Simulation summary

Sc3Co2Ga (P4/mmm), spins alternating (110) planes by DFT-PBEsol => V/N 16 Å³/atom
Nb-W-Mo compound NbW3Mo (Fmm2, orthorhombic) by PET-OMat-S (machine-learned potential) => V/N 16 Å³/atom
Sb8S9 (R-3m, rhombohedral), -1.6% uniaxial strain along [1-100] by optPBE-vdW => V/N 26 Å³/atom
rock salt tantalum carbide (Fm-3m, cubic), -0.8% uniaxial strain along [110] by hybrid DFT (HSE06) => V/N 11 Å³/atom [lab value: unstrained TaC (Fm-3m): volume 11.04 Å³/atom (diffraction)]
lanthanum rhodium iron arsenide (La2Rh4FeAs3) (P-4m2, tetragonal) by MACE-MPA-0 (machine-learned potential) => V/N 18 Å³/atom
ordered CdSe0.5Te0.5 (P-4m2, tetragonal), +1% uniaxial strain along [100] by CHGNet 0.3.0+D3(BJ) (machine-learned potential) => V/N 32 Å³/atom
strontium copper oxide (SrCu2O2) (I41/amd, tetragonal) by rigid-ion Morse (force field) (remark: doubtful: it relaxed to a cell whose proportions differ from the given one's by over 8%) => V/N 14 Å³/atom
Mn-Fe-Pt compound Mn3Fe2Pt (P3m1, trigonal) by PET-OMat-S (machine-learned potential) (remark: not the ground state) => V/N 12 Å³/atom
Bi3S4 (R-3m), -1.6% biaxial strain in the (0001) plane by r²SCAN+D3(BJ) => V/N 26 Å³/atom
Pt3Cu2 (R-3m) by SevenNet-l3i5 (machine-learned potential) => V/N 14 Å³/atom
francium potassium niobium oxide (FrK2NbO4) (I-42m, tetragonal) by PET-MAD-S 1.6 (machine-learned potential) => V/N 22 Å³/atom
ordered In0.2Al0.8As0.2P0.2Sb0.6 (P1, triclinic), P1 order with 60% unlike pairs by DFT (r2SCAN) => V/N 27 Å³/atom
copper chromium tantalum sulfide (Cu2Cr3TaS8) (R-3m, rhombohedral), spins parallel by DFT-PBEsol => V/N 17 Å³/atom
Hf-Ti-Nb-Sn compound HfTiNbSn (P4mm, tetragonal), -1.6% biaxial strain in the (001) plane by r²SCAN+SOC => V/N 19 Å³/atom
NbO2 (I41/amd) by DFT (r2SCAN) => V/N 12 Å³/atom [lab value: NbO2 (I41/a): volume 11.69 Å³/atom (diffraction)]
TiSi (Cmmm), +0.5% uniaxial strain along [001] by SG4 => V/N 14 Å³/atom
CH4Sb2Te (P21212, orthorhombic), at 0.5 GPa by HSE06+D3 => V/N 25 Å³/atom
KCdCO3F (P-6m2), at 3 GPa by DFT-PBEsol => V/N 13 Å³/atom [lab value: KCdCO3F (P-6m2) at ambient pressure: volume 14.44 Å³/atom (293 K, diffraction)]
B2 indium monotelluride, at 6 GPa by SCAN => V/N 25 Å³/atom [lab value: InTe (Fm-3m) at ambient pressure: volume 29.22 Å³/atom (diffraction)]
ordered ZnS0.5Se0.25Te0.25 (P4/mmm, tetragonal) by DFT-PBEsol => V/N 18 Å³/atom
orthorhombic CHN by PET-MAD-S 1.6+D3(BJ) (machine-learned potential) => V/N 13 Å³/atom
aluminium vanadate (Cmcm, orthorhombic) by DFT-PBEsol => V/N 11 Å³/atom
PbGeAs2 (I-42d), at 2 GPa by PET-OMAD-S (machine-learned potential) => V/N 25 Å³/atom
molybdenum titanium telluride (Mo2TiTe6) (C2/m, monoclinic) by r²SCAN+rVV10 => V/N 27 Å³/atom
La2PtP2 (P63/mmc) by SevenNet-l3i5 (machine-learned potential) => V/N 24 Å³/atom
high cristobalite (silica) by MACE-MPA-0 (machine-learned potential) => V/N 17 Å³/atom [lab value: volume 15.04 Å³/atom (diffraction)]
Ca-Ag-Al compound Ca2Ag5Al2 (P4/mmm, tetragonal) by optPBE-vdW => V/N 21 Å³/atom
lithium ruthenium bromide (Li2RuBr6) (R-3, rhombohedral) by r²SCAN+rVV10 => V/N 24 Å³/atom
strontium calcium vanadium oxide (SrCaV2O7) (C2, monoclinic) by DFT (r2SCAN) => V/N 15 Å³/atom
Hg2GeTe4 (I-4, tetragonal), -3% biaxial strain in the (100) plane by MACE-MPA-0 (machine-learned potential) => V/N 34 Å³/atom
V-Re-Fe compound VReFe4 (F-43m, cubic) by rMS-RPBEl (remark: doubtful) => V/N 12 Å³/atom
Ga2Te5 (C2/m) by DFT-PBEsol => V/N 29 Å³/atom